Simulation summary

According to DFT-PBEsol, orthorhombic PtPbS (Pca2₁) has a formation energy per atom of -0.39 eV atom⁻¹.
At the DFT-HSE06 level, tetragonal CrAu₄ (I4/m) (remark: not the ground state) shows a formation energy per atom of -0.09 eV atom⁻¹.
At the DFT-HSE06 level, PtAuNi2Si2 (P3m1) (remark: doubtful: it includes the strain energy of another functional's geometry) shows a formation energy per atom of -0.34 eV atom⁻¹.
At the DFT-PBEsol level, orthorhombic LaGeNO₂ (Imma) shows a formation energy per atom of -1.91 eV atom⁻¹.
According to MACE-MPA-0 (machine-learned potential), B2PAs (P-4m2) has a formation energy per atom of -0.21 eV atom⁻¹.
According to r2SCAN+SOC, triclinic Li₂InScSe₃S (P1) (remark: doubtful: it includes the strain energy of another functional's geometry) has a formation energy per atom of -1.38 eV atom⁻¹.
According to DFT-HSE06, BaMgPd2Cd2 (P-3m1) has a formation energy per atom of -0.53 eV atom⁻¹.
According to DFT (LDA), tetragonal La₂RhPd (P4/mmm) has a formation energy per atom of -0.66 eV atom⁻¹.
According to AM05, rhombohedral Pb₄ZnS₃Se₂ (R3m) has a formation energy per atom of -0.46 eV atom⁻¹.
At the DFT-PBEsol level, tetragonal BaAu₂Ga₂ (I4/mmm) shows a formation energy per atom of -0.58 eV atom⁻¹.
According to PET-OMat-S (machine-learned potential), tetragonal NaInGa₂S₄ (I4/m) has a formation energy per atom of -0.68 eV atom⁻¹.
At the MS1 level, hexagonal Ta₃N₂S (P6₃/mmc) shows a formation energy per atom of -0.61 eV atom⁻¹.
At the DFT-PBEsol level, B4N3P (Pm) shows a formation energy per atom of -0.65 eV atom⁻¹.
According to PET-OMat-S+D3(BJ) (machine-learned potential), LiAlS2 (P3m1) has a formation energy per atom of -1.33 eV atom⁻¹.
At the DFT-PBEsol level, orthorhombic WSi₅C₆ (C222) shows a formation energy per atom of 0.09 eV atom⁻¹.
At the DFT-PBEsol level, Heusler ScCu₂Ga shows a formation energy per atom of -0.41 eV atom⁻¹.
At the rSCAN level, rhombohedral Ga₄Al₃As₇ (R3m) (remark: doubtful: it includes the strain energy of another functional's geometry) shows a formation energy per atom of -0.54 eV atom⁻¹.
At the DFT-PBEsol level, monoclinic SrTiO₃ (P2₁/m) shows a formation energy per atom of -3.21 eV atom⁻¹. As measured, SrTiO3 (Pm-3m) has a formation enthalpy of -1671 kJ/mol (298 K, Kubaschewski's thermochemical tables).
According to DFT-PBEsol, rhombohedral TaNbMoP₃ (R3) has a formation energy per atom of -0.95 eV atom⁻¹.
At the DFT-r2SCAN level, tetragonal YSc₂In₂N₅ (I4/mmm) shows a formation energy per atom of -1.19 eV atom⁻¹.
At the RPA@PBEsol level, tetragonal VAu₂ (I4/mmm) (remark: not the ground state; doubtful: it includes the strain energy of another functional's geometry) shows a formation energy per atom of -0.06 eV atom⁻¹.
According to PET-OMat-S (machine-learned potential), trigonal SnHfGe₂ (P3m1) has a formation energy per atom of 0.22 eV atom⁻¹.
At the DFT-PBEsol level, PdIr2Si2 (P-3m1) shows a formation energy per atom of -0.58 eV atom⁻¹.
According to HSE06+D3(BJ), trigonal Ti₂Sn₃S₄Se₆ (P3m1) has a formation energy per atom of -0.83 eV atom⁻¹.
According to SCAN, half-Heusler HfRhAs has a formation energy per atom of -1.15 eV atom⁻¹.
According to DFT-PBEsol, TiRh3 (Pm-3m) has a formation energy per atom of -0.64 eV atom⁻¹.
At the WC level, tetragonal TaNi₂Si₂ (I4/mmm) shows a formation energy per atom of -0.56 eV atom⁻¹.
At the RPA@r2SCAN level, MoGaB4 (P6/mmm) shows a formation energy per atom of 0.04 eV atom⁻¹.
According to OFR2, rhombohedral GaGeSi₆ (R3) (remark: doubtful: it includes the strain energy of another functional's geometry) has a formation energy per atom of 0.18 eV atom⁻¹.
At the DFT-PBEsol level, orthorhombic RhAgCu₂ (Pmm2) shows a formation energy per atom of 0.19 eV atom⁻¹.
According to DFT-PBEsol, Rb2SeCl6 (Fm-3m) has a formation energy per atom of -1.23 eV atom⁻¹.
At the MACE-MPA-0 (machine-learned potential) level, monoclinic PbZn₃TeSeS₂ (Pm) shows a formation energy per atom of -0.52 eV atom⁻¹.